formula  symmetry  case  theory  result  expt.
Rh3Te2  Cmcm, orthorhombic  -  DFT-r2SCAN  atomic volume 18.0 Å³/atom  volume = 17.70 Å³/atom (diffraction)
ordered KSn0.5Ge0.5H3  P21/m, monoclinic  -  r2SCAN+rVV10  mass per unit volume 2.70 g cm⁻³; energy relative to competing phases 17 meV per atom; cohesion energy 2.50 eV per atom  -
HgAu2As2  Cmcm, orthorhombic  -  r2SCAN+rVV10  atomic volume 24.1 Å³/atom  -
SnInCl3  R-3, rhombohedral  -  optB86b-vdW  net magnetic moment μ 0.00 μB per atom  -
Ti3MgN4  Pm-3m, cubic  -  DFT-r2SCAN  atomic volume 9.5 Å³/atom  -
Sn3Se2Br2  P21/m, monoclinic  -  r2SCAN+rVV10  ΔEf -0.60 eV per atom  -
Pb3Th  Pm-3m, cubic  -  PBEsol with the coupling to phonons  Sommerfeld constant γ 14.47 mJ/(mol K²)  -
TlSe3Cl  P2/c, monoclinic  -  r2SCAN+rVV10  calculated minimum vertical gap between the valence and conduction bands 1.91 eV  -
MoOCl4  I4  -  a switching path (energies and Berry phases in r2SCAN+D4)  intrinsic coercive field 15.9 MV/cm  -
AgHf2  I4/mmm, tetragonal  -  anisotropic Eliashberg theory in r2SCAN  anisotropic Eliashberg Tc (r2SCAN) 0.0 K  -
Al2SrC2  P-3m1, trigonal  -  DFT-HSE06  calculated minimum vertical gap between the valence and conduction bands 2.14 eV  -
IrRh6Sc  Fm-3m, cubic  -  r2SCAN, from the optical spectrum  intraband plasma frequency 7.14 eV  -
SrPd2Ga  R-3m  -  DFT-PBEsol  net magnetic moment μ 0.00 μB per atom  -
Rb2CdIn4As  P4mm  -  r2SCAN+rVV10  atomic volume 30.2 Å³/atom  -
RhBiO3  Cmcm, orthorhombic  temperature: 300  Boltzmann equation in PET-MAD (on a structure that the potential relaxed and DFT didn't)  phonon mean free path at 50% cumulative lattice thermal conductivity at 300 K (BTE, machine-learning potential) 33.1 nm  -
La3MnBi5  P63/mcm  -  r2SCAN+rVV10  atomic volume 29.7 Å³/atom  volume = 29.46 Å³/atom (193 K, diffraction)
Cd(OH)Br (cadmium hydroxybromide)  R3m, rhombohedral  -  G0W0 from r2SCAN  calculated smallest vertical QP gap minus fundamental QP gap (G₀W₀ without e–h interaction) 0.05 eV  -
Ba8(BrO3)(O2)2Br11  Cm  -  r2SCAN+rVV10  net magnetic moment μ 0.00 μB per atom  -
OsWTi  P4mm, tetragonal  -  DFT-r2SCAN  mass per unit volume 15.44 g cm⁻³; cohesion energy 7.32 eV per atom; total DOS at the Fermi energy 0.291 per eV per atom  -
Ba2SrNbO5(OH)  P1  -  DD-r2SCANH with spin-orbit coupling  DD-r²SCANH direct–fundamental gap difference Eg,dir − Eg 0.00 eV  -
CdPd2Sr2  Immm, orthorhombic  -  DFT-r2SCAN  α_sol (flat surface) 42 %; Q_LSP (−ε′/ε″) at 350 nm 0.04; 350 nm reflectivity 40 %; visible light transmittance of a film 10 nm thick 42 %; ΔR between polarizations at 350 nm 16 points; ratio of the second-largest to the largest principal plasma energy 0.83  -
Ba2TiO6Te  R3m, rhombohedral  -  DFT-r2SCAN  net magnetic moment μ 0.00 μB per atom  -
Pb3O2(CO3)  Pnma  -  r2SCAN+rVV10  calculated band-gap energy 2.86 eV  -
AcK3I6  C2, monoclinic  -  r2SCAN+rVV10  mass per unit volume 3.75 g cm⁻³; cohesion energy 3.23 eV per atom  -
Ba3Li4Sb4  Immm, orthorhombic  -  DFT-r2SCAN  ΔEf -1.07 eV per atom  -
IrBaAs  P213, cubic  -  DFT-PBEsol  Allen–Dynes logarithmic average frequency 11.8 meV; λ⟨ω²⟩ 71 meV²  -
half-Heusler MgPtSb  F-43m  wavelength: 633, thickness: 10  PBEsol, from the optical spectrum  intraband plasma frequency 6.11 eV  -
NaOH·2H2O  Amm2, orthorhombic  -  r2SCAN+rVV10  net magnetic moment μ 0.00 μB per atom  -
Cu2Sr  I41/amd, tetragonal  -  DFT-r2SCAN  atomic volume 22.0 Å³/atom  -
Bi2InNa  P4/mmm, tetragonal  -  r2SCAN+rVV10  atomic volume 28.3 Å³/atom  -
BaBeF4 (barium tetrafluoroberyllate)  I41/amd, tetragonal  -  DFT-HSE06  calculated band-gap energy 9.57 eV  -
Ba2PbHfO6  R-3  -  r2SCAN, under hydrostatic pressure  hydrostatic bulk modulus 146 GPa  -